Q: What does PET-OMat-S (machine-learned potential) give for RuCo<sub>2</sub>GeSi<sub>2</sub> (space group #99)?
A: The V/N is 12 Å³ per atom.

Q: What does hybrid DFT (HSE06) give for MnP-type WP?
A: The V/N is 14 Å³ per atom.
Measurements on it find a volume of 14.39 Å³/atom (diffraction).